Computed values

At the r2SCAN level, AlTaO4 (C2/m) (-2.25% uniaxial strain along [010], other dimensions held) shows a mean distance to the closest neighbouring atom of 1.849 Å, a shortest Ta nearest-neighbour distance of 1.808 Å and a maximum first-shell bond length around tantalum of 2.278 Å.

At the PBE level, wurtzite MgTe (+3% equibiaxial strain in (10-10)) shows a directionally averaged hole effective mass (harmonic mean) of 0.476 m_e, a strain energy E_s of 9.901 meV/atom and a mean biaxial stress (tension positive) of 1.535 GPa.

As measured, unstrained Ba3S7Zr2 (P42/mnm) has a band gap of 1.28 eV (single crystal, 295 K, photoluminescence peak). According to HSEsol, Ruddlesden-Popper Ba3S7Zr2 (#139) (-2.4% equibiaxial strain in (001)) has a calculated bandgap energy of 1.2 eV.

According to SevenNet-l3i5 (machine-learned potential), CrZrN2 (P4/mmm) has an average volume per atom of 11 Å³/atom.

According to vdW-DF-cx, HfO6Pb2Sn (#25) has a calculated bandgap energy of 2.0 eV.

According to r2SCAN, HfSi4TaTi2 (#25) has a lattice parameter a of 3.645 Å, a b of 7.428 Å, a unit cell dimension c of 4.657 Å, a calculated density of 7.474 g/cm^3 and a mean distance to the closest neighbouring atom of 2.591 Å.

At the PBE level, Li5O5Sb (#12) shows a calculated lowest direct band-gap energy E_dir of 3.215 eV.

According to PET-OMat-S (machine-learned potential), ordered In0.75Al0.25N (#8) has an average volume per atom of 15 Å³/atom.

When unstrained Ge (Fd-3m) is measured, the volume is 22.63 Å³/atom (diffraction). At the Tersoff (force field) level, 4H-Ge (+3% equibiaxial strain in (10-10)) shows an average volume per atom of 24 Å³/atom.

At the PBEsol level, WMo7 (P2/m) shows a lattice parameter a of 2.716 Å, a b of 8.867 Å, a unit cell dimension c of 5.197 Å, a calculated density of 11.53 g/cm^3, a mean distance to the closest neighbouring atom of 2.712 Å and a lattice parameter β (conventional cell) of 100.0 degrees.

At the r2SCAN level, ordered PbS0.9Se0.1 (#12) ([001] axis strained uniaxially by +3%) shows an average volume per atom of 27 Å³/atom.

At the PBE+U level, Ni4O5Zn (#12) shows a highest spin magnetic moment among all atomic sites of 1.750 μ_B.

At the PBE level, Ag2GeK2Se4 (#70) shows a min. optical phonon freq. at Γ (imag. as negative) of 23.70 1/cm.

At the PBE+D3(BJ) level, MoSTe (#164) shows a lattice parameter a of 3.315 Å, a unit cell dimension c of 12.90 Å, a calculated density of 6.916 g/cm^3 and a mean distance to the closest neighbouring atom of 2.513 Å.

Measurements on unstrained GaSb (zinc blende, F-43m) find a highest zone-centre phonon of 225.6 cm⁻¹ (Raman scattering). At the PET-OMat-S+D3(BJ) (machine-learned potential) level, zinc-blende GaSb (F-43m) (+0.75% biaxial strain in the (110) plane) (remark: without LO-TO splitting) shows a maximum zone-center phonon frequency (no LO-TO splitting) of 220 1/cm.

At the PW91 level, a two-dimensional crystal of P2Te4Ti3Zr (under an in-plane biaxial strain of +1.5%) shows an E_vac − E_F of 5.0 eV.

At the PET-OMat-S (machine-learned potential) level, AuAg2In (P3m1) shows a bulk elastic modulus of 68 GPa.

At the PBE level, SnGeSi2O8 (Pm) (+1% biaxial strain in the (010) plane) shows a calculated bandgap energy of 1.9 eV.

At the PBEsol level, ordered NiP0.5As0.5 (#187) (+2% equibiaxial strain in (0001)) shows a D(E) averaged from about 0.2 eV below to about 0.2 eV above E_F of 0.561 states/eV per atom, a strain energy E_s of 8.704 meV/atom and a mean biaxial stress (tension positive) of 5.277 GPa.

At the GFN1-xTB (tight binding) level, AlB3N4 (Imm2) (remark: doubtful: it relaxed to a cell whose proportions differ from the given one's by over 8%) shows an average volume per atom of 12 Å³/atom.

According to r2SCAN, cubic I3PbRb (#221) has a min. optical phonon freq. at Γ (imag. as negative) of -29.00 1/cm.

At the EAM (force field) level, Co2NiPt3 (#12) shows an average volume per atom of 13 Å³/atom.

According to PBEsol, CGeSiSn (#31) ([100] axis strained uniaxially by -1.5%) (remark: doubtful) has a strain energy E_s of 2.684 meV/atom.

At the LDA level, BrINi (#160) shows a net magnetization of 0.6 Bohr magnetons per atom.